Simulation summary

| compound | symmetry | case | method | remark | result | experiment |
|---|---|---|---|---|---|---|
| As4TeSe5 | - | sheet | RPBE+D3 | doubtful: it includes the strain energy of another functional's geometry | energy of mixing from As2Se3 and As2Te3 as such sheets 4.698 meV/atom | - |
| Cd6SSe5 | R3 | Au substituting for Cd (site 3 of 4), 1 in 12 | PBEsol | doubtful | net spin moment of the cell 0.480 μB; largest spin moment on one atom 0.095 μB | - |
| HfZrBr7Cl | P1 | - | optB88-vdW | doubtful | hole mass (harmonic mean over directions) 1.414 m_e | - |
| BaAgAs | P63/mmc | (11-20) surface, 4.6 Å film | PBEsol | - | ionization energy 3.44 eV | - |
| Zr | - | (0001)-oriented slab, thickness of about 8 Å, with substitution of the outermost Zr by Nb | PBE | - | work function 4.25 eV | - |
| Al4C3 | C2/m | Zn substituting for Al (site 1 of 2), under +1.2% of biaxial strain in the (11-20) plane, 1 in 16 | PET-MAD-S 1.6 (machine-learned potential) | - | substitution energy 2.54 eV | - |
| CeRhAs | Pnma | (010) surface, 4.3 Å film | LDA | - | mean distance to the nearest neighbour 2.443 Å; distance between the film's outermost nuclei 2.647 Å; shortest distance between two atoms 2.395 Å | - |
| ordered W₀.₅Mo₀.₅Pt | Pmm2, orthorhombic | lead dopant on a molybdenum site, 1/8 substitution | r2SCAN+rVV10 | - | density of states within about 0.4 eV of the Fermi level 0.584 states/eV per atom | - |
| Si2GeN4 | P21/m | - | PET-OMat-S (machine-learned potential) | - | formation energy -0.80 eV/atom | - |
| HfTiO4 | P2/c | (001) surface, 10.1 Å film | HSEsol | - | ionization energy 7.10 eV | - |
| Sc₂GaAlO₆ | Cm, monoclinic | magnesium dopant on a scandium site (4-fold site), with 25% magnesium | PBEsol | - | calculated widest gap near the Fermi level 2.942 eV; calculated gap between filled and empty levels 0.000 eV | - |
| TiSi₄C₅ | R3m, rhombohedral | - | PET-OMat-S (machine-learned potential) | - | formation energy -0.18 eV/atom | - |
| CoAuSi₂ | Pmn2₁, orthorhombic | - | PBE | - | lattice constant a 3.512 Å; lattice constant b 5.485 Å; lattice constant c 5.942 Å; density 9.055 g/cm³; mean distance to the nearest neighbour 2.354 Å; shortest distance between two atoms 2.321 Å | - |
| zinc blende InP | - | neutral antisite phosphorus on the indium sublattice, 32-atom supercell, In-rich conditions | PET-OMat-S+D3(BJ) (machine-learned potential) | - | formation energy 2.35 eV | - |
| ordered Sb₂Se₁.₅Te₁.₅ | Pm, monoclinic | two-dimensional crystal, layer count 1 | HSE06@PBE | - | calculated band gap 1.12 eV | bulk Sb2Se1.5Te1.5 (alloy): optical gap 0.09 eV (optical properties) |
| NiO | R3̄m, rhombohedral | aluminum dopant on a nickel site, 1/14 substitution | PBEsol | doubtful: the moment doesn't fit the electron count, so bands are partly filled on this k-mesh | net spin moment of the cell 1.615 μB; largest spin moment on one atom 1.254 μB | - |
| YNbO₄ | P2/c, monoclinic | (001)-oriented surface, slab thickness = 10.5 Å | HSE06@PBE | - | calculated smallest direct gap 5.709 eV | bulk YNbO4 (C2/c): optical gap 4.4 eV (luminescence excitation spectrum) |
| InGaS₃ | R32, rhombohedral | (101̄0)-oriented surface, slab thickness = 5.5 Å | PBE | - | ionization energy 6.39 eV | - |
| fcc Cu | - | (111)-oriented surface, slab thickness = 6.2 Å | PBEsol | - | work function 4.86 eV | work function 4.76 eV ((111) face, photoelectric) |
| Rb₂PdC₂ | P3̄m1, trigonal | - | PBEsol | - | volume 25.8 Å³/atom | volume 26.30 Å³/atom (diffraction) |
| KRbSn₂O₃ | R3̄m, rhombohedral | - | PBEsol | - | formation energy -1.49 eV/atom | - |
| Ti₃Mo₂WSe₁₂ | P6̄2m, hexagonal | - | PET-OMat-S (machine-learned potential) | doubtful: it includes the strain energy of another functional's geometry | formation energy -0.78 eV/atom | - |
| HfPt₃S₃Se₅ | Pm, monoclinic | - | r2SCAN+D3(BJ) | - | volume 21.5 Å³/atom | - |
| Ag₂CuAl | Cm, monoclinic | (010)-oriented surface, slab thickness = 4.4 Å | r2SCAN | - | density of states within about 0.2 eV of the Fermi level 0.518 states/eV per atom | - |
| chalcopyrite CuInSe₂ | I4̄2d, tetragonal | (110)-oriented surface, slab thickness = 8.2 Å | PBEsol | - | surface energy 0.41 J/m2 | - |
| Sn₃SSe₅ | Cm, monoclinic | two-dimensional crystal, layer count 2 | HSE06@PBE | doubtful | electron affinity 5.01 eV | - |
| CsSbF₆ | R3̄, rhombohedral | - | r2SCAN | doubtful | volume 17.8 Å³/atom | volume 18.62 Å³/atom (diffraction) |
| HfCoNiSi2 | C2/m | neutral Co-on-Hf antisite, 30-atom cell, from the pure elements | PET-OMat-S (machine-learned potential) | - | formation energy 3.33 eV | - |
| ordered Sc₀.₅Al₀.₅N | P3m1, trigonal | (112̄0)-oriented surface, slab thickness = 6.7 Å | MACE-MPA-0 (machine-learned potential) | - | surface energy 1.41 J/m2 | - |
| AlBAs₂ | R3m, rhombohedral | (112̄0)-oriented surface, slab thickness = 9.2 Å | PBE | - | electron affinity 4.49 eV | - |
| FeSi-type RuSi | P213 | Fe substituting for Ru, 1 in 16 | PBE | - | lattice constant a 4.720 Å; mean distance from the doped site to its 13 nearest neighbours 2.667 Å; change in volume per atom -0.974 % | - |
| NiAs-type PtSn | - | - | MACE-MPA-0 (machine-learned potential) | - | volume 20.9 Å³/atom | volume 19.78 Å³/atom (diffraction) |